Calculated properties

SbBr4 (Cmmm, No. 65) by PBE+D3(BJ) -> density 4.571 g/cc, average nearest-neighbour interatomic distance 2.704 Å, cell length a 8.143 Å, unit-cell edge length b 9.913 Å, c-axis lattice parameter 3.973 Å, mean distance d_avg of the 2 nearest atoms from the Br site 2.776 Å
W3CrB8 (P3m1, No. 156) by PBE -> density 10.73 g/cc, average nearest-neighbour interatomic distance 1.920 Å, cell length a 2.995 Å, c-axis lattice parameter 13.75 Å, mean distance d_avg of the 10 nearest atoms from the Cr site 2.222 Å
La2CuS4 (I4/mmm, No. 139) by PBEsol -> density 5.314 g/cc, average nearest-neighbour interatomic distance 2.529 Å, cell length a 4.391 Å, c-axis lattice parameter 15.22 Å, mean distance d_avg of the 9 nearest atoms from the La site 3.062 Å
K2HgAs (P63/mmc) by PBEsol -> density 4.774 g/cc, average nearest-neighbour interatomic distance 3.228 Å, cell length a 5.193 Å, c-axis lattice parameter 10.54 Å, mean distance d_avg of the 3 nearest atoms from the Hg site 2.998 Å
HfTi3VN5 (R3m, No. 160) by PBE -> density 7.466 g/cc, average nearest-neighbour interatomic distance 2.132 Å, cell length a 3.040 Å, c-axis lattice parameter 36.94 Å, mean distance d_avg of the 6 nearest atoms from the V site 2.103 Å
NbIr6Ge6 (P6/mmm) by PBEsol -> density 13.92 g/cc, average nearest-neighbour interatomic distance 2.533 Å, cell length a 5.422 Å, c-axis lattice parameter 7.879 Å, mean distance d_avg of the 10 nearest atoms from the Ir site 2.650 Å
TaTiO4 (Pmmm) by r2SCAN -> density 7.191 g/cc, average nearest-neighbour interatomic distance 1.992 Å, cell length a 3.000 Å, unit-cell edge length b 6.701 Å, c-axis lattice parameter 6.727 Å, mean distance d_avg of the 6 nearest atoms from the Ti site 2.020 Å
cesium silver indium chloride double perovskite, ε_biax = +4.5% in the (001) plane by PBEsol -> density 3.937 g/cc, average nearest-neighbour interatomic distance 2.745 Å, minimum distance from Cs to its nearest neighbors 3.702 Å, longest Cs–neighbour distance in the first coordination sphere 3.837 Å, strain along the (001) plane normal -3.232 %
ScAlN2 (C2/m, No. 12) by PBE -> density 3.536 g/cc, average nearest-neighbour interatomic distance 1.979 Å, cell length a 10.61 Å, unit-cell edge length b 3.487 Å, c-axis lattice parameter 6.206 Å, angle between the a and c axes of the conventional cell 125.1 °
WAl (Cmcm, No. 63) by PBEsol -> density 11.63 g/cc, average nearest-neighbour interatomic distance 2.595 Å, cell length a 2.696 Å, unit-cell edge length b 10.18 Å, c-axis lattice parameter 4.389 Å, mean distance d_avg of the 2 nearest atoms from the Al site 2.570 Å
SnGaGe2 (Pmm2, No. 25) by PBEsol -> density 6.793 g/cc, average nearest-neighbour interatomic distance 2.757 Å, cell length a 4.880 Å, unit-cell edge length b 5.510 Å, c-axis lattice parameter 3.033 Å, mean distance d_avg of the 6 nearest atoms from the Ga site 2.834 Å
NbZrSnO6 (P3m1) by PBE -> density 6.443 g/cc, average nearest-neighbour interatomic distance 2.143 Å, cell length a 3.599 Å, c-axis lattice parameter 9.165 Å, mean distance d_avg of the 8 nearest atoms from the Sn site 2.360 Å
BiRuAl2O6 (R3, No. 146) by PBEsol -> density 7.280 g/cc, average nearest-neighbour interatomic distance 1.941 Å, cell length a 5.200 Å, c-axis lattice parameter 13.44 Å, mean distance d_avg of the 6 nearest atoms from the Ru site 2.083 Å
FePb2TaO6 (Fm-3m, No. 225) by PBE (remark: not the ground state) -> density 9.419 g/cc, average nearest-neighbour interatomic distance 2.176 Å, cell length a 8.077 Å, mean distance d_avg of the 6 nearest atoms from the Fe site 2.037 Å
Zn3SeTe2 (I-4m2) by PBEsol -> density 5.633 g/cc, average nearest-neighbour interatomic distance 2.548 Å, cell length a 4.208 Å, c-axis lattice parameter 17.66 Å, mean distance d_avg of the 4 nearest atoms from the Zn site 2.569 Å
PbCaCd2O4 (P4/mmm, No. 123) by PBEsol -> density 7.381 g/cc, average nearest-neighbour interatomic distance 2.289 Å, cell length a 4.304 Å, c-axis lattice parameter 6.512 Å, mean distance d_avg of the 8 nearest atoms from the Pb site 2.760 Å
Ta3AlC2 (P63/mmc) by PBE -> density 12.28 g/cc, average nearest-neighbour interatomic distance 2.310 Å, cell length a 3.101 Å, c-axis lattice parameter 19.28 Å, average distance from the Ta site to the atoms in its nearest-neighbour shell 2.208 Å; vs experiment: density = 12.2 g/cm³ (theoretical density from lattice parameters), a = 3.09, c = 19.135 Å (293 K, diffraction)
FePd3B4 (Pm, No. 6) by PBEsol -> density 9.080 g/cc, average nearest-neighbour interatomic distance 1.996 Å, cell length a 4.191 Å, unit-cell edge length b 3.076 Å, c-axis lattice parameter 6.169 Å, angle between the a and c axes of the conventional cell 105.9 °
Cs2Pb2Cl3I3 (P-4m2, No. 115) by PBEsol -> density 4.551 g/cc, average nearest-neighbour interatomic distance 3.162 Å, cell length a 5.974 Å, c-axis lattice parameter 11.94 Å, mean distance d_avg of the 6 nearest atoms from the Pb site 2.992 Å
InAlSb2 (Pmc21, No. 26) by PBEsol -> density 5.062 g/cc, average nearest-neighbour interatomic distance 2.698 Å, cell length a 4.461 Å, unit-cell edge length b 7.713 Å, c-axis lattice parameter 7.348 Å, mean distance d_avg of the 4 nearest atoms from the Sb site 2.740 Å
CoPdBiAs (Pmm2, No. 25) by r2SCAN -> density 10.33 g/cc, average nearest-neighbour interatomic distance 2.524 Å, cell length a 3.813 Å, unit-cell edge length b 5.553 Å, c-axis lattice parameter 6.823 Å, mean distance d_avg of the 6 nearest atoms from the Bi site 2.707 Å
SnGeSi2O8 (Pmmm) by PBEsol -> density 5.555 g/cc, average nearest-neighbour interatomic distance 1.831 Å
RbAl3C5 (Amm2) by PBEsol -> density 1.976 g/cc, average nearest-neighbour interatomic distance 1.786 Å, cell length a 6.029 Å, unit-cell edge length b 5.028 Å, c-axis lattice parameter 12.55 Å, mean distance d_avg of the 3 nearest atoms from the Al site 2.188 Å
ZnHg3S3Te (Pmm2, No. 25) by PBEsol -> density 8.758 g/cc, average nearest-neighbour interatomic distance 2.655 Å, cell length a 3.803 Å, unit-cell edge length b 5.602 Å, c-axis lattice parameter 7.930 Å, mean distance d_avg of the 6 nearest atoms from the Zn site 2.682 Å